Simulation summary

Formula & Symmetry & System & Functional & Remark & Result & measured \\
\hline
HfNb$_2$Si$_2$C$_5$ & R3m & biaxial ε$_∥$ = -3%, (0001) plane & OFR2 & - & electronic density of states near the Fermi level (within about 0.2 eV) 0.402 states/eV per atom & - \\
CrAl & P4/nmm & - & LDA & - & V/N 12.5 Å³ per atom & - \\
MnFe3Co3Pt & P4mm & -1% biaxial strain in the (001) plane & PET-OMat-S (machine-learned potential) & not the ground state & V/N 12.1 Å³ per atom & - \\
TiPtNiGa & F-43m & - & PET-OMat-S (machine-learned potential) & doubtful: the cell is unstable against strain in DFT & C$_{11}$ 158.2 GPa; C$_{12}$ 182.1 GPa; C$_{44}$ 30.09 GPa & - \\
Zr$_2$NiAu & Pmc2$_1$ & - & PBEsol & - & formation energy per atom -0.49 eV atom⁻¹ & - \\
TiMn$_2$Se$_6$ & P-3m1 & lattice parameters set to TiMn$_2$S$_6$ values & mBEEF & - & electronic density of states near the Fermi level (within about 0.2 eV) 0.378 states/eV per atom; DOS spin polarization near E$_F$ 0.00 %; largest on-site spin moment 3.022 μ_B & - \\
SrCuSF & P4/nmm & - & r2SCAN & - & V/N 16.8 Å³ per atom & volume 16.94 Å³/atom (diffraction) \\
ordered InP$_{0.5}$As$_{0.5}$ & Pm & - & PBEsol & - & V/N 26.8 Å³ per atom & - \\
Ti$_6$In$_2$C & Fm-3m & - & MACE-MPA-0 (machine-learned potential) & - & G$_{VRH}$ 46.24 GPa; Young's modulus (Voigt–Reuss–Hill average) 121.6 GPa; C$_{11}$ 133.4 GPa; C$_{12}$ 97.36 GPa; C$_{44}$ 85.09 GPa; ν$_{VRH}$ 0.315 & - \\
V$_5$Mn$_4$Cu & P4/mmm & pressure: 9 GPa & optB86b-vdW & - & electronic density of states near the Fermi level (within about 0.2 eV) 0.562 states/eV per atom & - \\
LiHg2GaSe4 & I-4 & - & PET-OMat-S+D3(BJ) (machine-learned potential) & - & G$_{VRH}$ 14.53 GPa; Young's modulus (Voigt–Reuss–Hill average) 39.14 GPa; C$_{11}$ 54.70 GPa; C$_{12}$ 39.19 GPa; C$_{13}$ 35.74 GPa; C$_{33}$ 53.53 GPa & - \\
MgCuSn2 & Cmcm & - & r2SCAN & - & formation energy per atom 0.04 eV atom⁻¹ & - \\
Ag$_7$Cu & Cmmm & - & HSE06 & - & formation energy per atom 0.03 eV atom⁻¹ & - \\
Mn2Al3Ga3 & Cmm2 & - & HSE06 & doubtful: it includes the strain energy of another functional's geometry & energy relative to the C222 ordering 8.064 meV per atom & - \\
SrNb$_2$O$_6$ & P-31m & - & r2SCAN & - & V/N 14.4 Å³ per atom & SrNb2O6 (P21/c): volume 13.18 Å³/atom (diffraction) \\
HfAlN & P4/nmm & - & r2SCAN+rVV10 & - & formation energy per atom -1.14 eV atom⁻¹ & - \\